Compound & Space group & Case & Method & Mean atomic volume [Å^3/atom] & experiment \\
\hline
orthorhombic MgIr$_3$ & Imm2 & -0.75% biaxial strain in the (001) plane & MS-B86bl & 14.1 & - \\
tetragonal vanadium diantimonide (VSb$_2$) & I4/mcm & - & HSEsol & 19.0 & volume 20.18 Å³/atom (293 K, diffraction) \\
PbFCl-type lanthanum fluoroselenide & P4/nmm & - & PBEsol & 19.9 & - \\
W3N2 & R-3m & - & HSE06 & 11.1 & - \\
rhombohedral AlB$_3$As$_4$ & R3m & - & GFN1-xTB (tight binding) & 15.0 & - \\
PdAl2F6 & Fm-3m & - & SevenNet-l3i5 (machine-learned potential) & 12.4 & - \\
tetragonal ZrNi$_2$Si$_2$ & I4/mmm & -0.75% biaxial strain in the (110) plane & r2SCAN+rVV10 & 13.4 & unstrained ZrNi2Si2 (I4/mmm): volume 13.61 Å³/atom (diffraction) \\
Li2GeF6 & P-31m & - & TM & 9.5 & Li2GeF6 (P321): volume 10.48 Å³/atom (diffraction) \\